We ran DFT-PBEsol on ordered NiSi0.25Ge0.75 [No. 6] and found that its mean atomic volume is 12.8 Å^3/atom.

We ran DFT-PBE on CCr2Fe2 [No. 123] (remark: doubtful) and found that its mean atomic volume is 10.3 Å^3/atom.

We ran PET-OMat-S (machine-learned potential) on ZrTiSi2 [Pmmn] (at 4 GPa) and found that its mean atomic volume is 16.2 Å^3/atom.

When ordered Hg0.5Zn0.5Se [No. 156] (-1.6% isotropic strain within the (10-10) plane) is calculated with DFT-r2SCAN, the mean atomic volume is 25.6 Å^3/atom.

We ran DFT-r2SCAN on GaHgInTe4 [No. 82] (+1.5% isotropic strain within the (001) plane) and found that its mean atomic volume is 35.3 Å^3/atom.

We ran PET-MAD-S 1.6 (machine-learned potential) on AlGaIn6N8 [No. 6] and found that its mean atomic volume is 14.4 Å^3/atom.

We ran SevenNet-l3i5 (machine-learned potential) on CCdSeZr [No. 156] and found that its mean atomic volume is 23.8 Å^3/atom.

When AlMgO4Sc [No. 160] (ε_[11-20] = -1.6%, uniaxial) is calculated with rigid-ion Morse (force field), the mean atomic volume is 10.7 Å^3/atom.

We ran DFT (LDA) on Al2NbNi [No. 119] (+3% isotropic strain within the (001) plane) and found that its mean atomic volume is 14.5 Å^3/atom.

When ordered PbS0.5Se0.5 [No. 25] (ε_[010] = -0.5%, uniaxial) is calculated with DFT-PBE, the mean atomic volume is 28.7 Å^3/atom.

We ran DFT-PBEsol on ordered Mg0.25Zn0.75O [No. 7] and found that its mean atomic volume is 11.9 Å^3/atom.

We ran PBE+D3 on AlGaPSb [No. 160] and found that its mean atomic volume is 25.1 Å^3/atom.

We ran PET-MAD-S 1.6 (machine-learned potential) on CN4Ti2W3 [No. 156] and found that its mean atomic volume is 10.0 Å^3/atom.

We ran DFT-PBE on GaAlAs2 [Cm] (Cm order) and found that its mean atomic volume is 23.6 Å^3/atom.

When Cu2InAlO4 [P-3m1] (+0.8% biaxial strain in the (0001) plane) is calculated with SevenNet-0+D3(BJ) (machine-learned potential), the mean atomic volume is 12.0 Å^3/atom.

When wurtzite AlP [P63mc] is calculated with DFT-r2SCAN, the mean atomic volume is 20.5 Å^3/atom.

When PbSSnTe [No. 160] is calculated with DFT-PBEsol, the mean atomic volume is 31.3 Å^3/atom.

When CrF6Rb2 [No. 225] is calculated with DFT-PBEsol, the mean atomic volume is 16.9 Å^3/atom. Experimentally, it has a volume of 17.20 Å³/atom (diffraction).

We ran DFT-PBEsol on Cu2GaInSe4 [No. 82] (+2.4% isotropic strain within the (001) plane) and found that its mean atomic volume is 23.1 Å^3/atom.

We ran PBE+U on CoO6WZn2 [No. 146] and found that its mean atomic volume is 11.2 Å^3/atom.

We ran rSCAN on Al5CuRh2 [No. 6] and found that its mean atomic volume is 14.0 Å^3/atom.

We ran SevenNet-0 (machine-learned potential) on L12-ordered NiPd3 and found that its mean atomic volume is 14.4 Å^3/atom.

We ran SevenNet-l3i5 (machine-learned potential) on BaLaLiO6Te [No. 216] and found that its mean atomic volume is 13.2 Å^3/atom.

When NbSe4W [No. 187] is calculated with optB88-vdW, the mean atomic volume is 22.3 Å^3/atom.

When sulvanite-type copper niobium sulfide is calculated with DFT-PBE, the mean atomic volume is 21.3 Å^3/atom. In the lab, it shows a volume of 20.80 Å³/atom (294 K, diffraction).

When KLaMg2O4 [P4/mmm] (-3% biaxial strain in the (001) plane) is calculated with DFT-PBEsol, the mean atomic volume is 13.8 Å^3/atom.

We ran DFT-r2SCAN on S5Se2Sn4Te [No. 8] (+1.5% isotropic strain within the (001) plane) and found that its mean atomic volume is 26.6 Å^3/atom.

We ran DFT-PBE on ZrNF [F-43m] and found that its mean atomic volume is 11.8 Å^3/atom.

When ordered K0.75Li0.25Ge [No. 62] is calculated with DFT-PBEsol, the mean atomic volume is 28.7 Å^3/atom.

We ran DFT (LDA) on CdSSeZn [No. 156] (-1.5% isotropic strain within the (0001) plane) and found that its mean atomic volume is 22.0 Å^3/atom.

When yttrium orthoaluminate perovskite (ε_[001] = +1%, uniaxial) is calculated with DFT-PBEsol, the mean atomic volume is 10.2 Å^3/atom. In experiments on unstrained YAlO3 (P63/mmc), the volume is 12.34 Å³/atom (diffraction).

When Si [Ia-3] is calculated with SCC-DFTB (tight binding), the mean atomic volume is 18.5 Å^3/atom. Experiment gives Si (Ia-3) a volume of 18.26 Å³/atom (diffraction).